| crystal | symmetry | method | result | lab value |
|---|---|---|---|---|
| rhombohedral potassium manganese chloride (KMnCl4) | No. 148 | r2SCAN+U | theoretical E_g^dir 1.29 eV | - |
| tetragonal iridium gold cadmium hydride (IrAuCd2H2) | No. 123 | DFT (r2SCAN) | volume 13.2 Å³/atom | - |
| tetragonal Ca2WPN5 | No. 129 | DFT (r2SCAN) | volume 12.6 Å³/atom | - |
| monoclinic RuO(PO4) | No. 15 | DFT (r2SCAN) | formation enthalpy -1.67 eV per atom | - |
| λ-MnO2 | - | r2SCAN+U | maximum atomic magnetic moment μ_max 2.70 μB | MnO2 (rutile, P42/mnm): ordered moment = 2.34 μB (for Mn, neutron scattering) |
| hexagonal Sm-Rh-In compound SmRhIn | No. 189 | DFT (PBE) | crystal density 9.16 g/cm3; formation energy ΔE_cp relative to the most competing phases -62 meV atom⁻¹; N(E_F) 0.74 per eV per atom | - |
| cubic Gd-W-Ru compound GdWRu2 | No. 225 | DFT (r2SCAN) | crystal density 13.32 g/cm3; formation energy ΔE_cp relative to the most competing phases 334 meV atom⁻¹; E_coh per atom 6.00 eV per atom; N(E_F) 0.81 per eV per atom | - |
| monoclinic thallium fluoride (TlF2) | No. 14 | r2SCAN+rVV10 | crystal density 7.93 g/cm3; formation energy ΔE_cp relative to the most competing phases 36 meV atom⁻¹; E_coh per atom 3.39 eV per atom | - |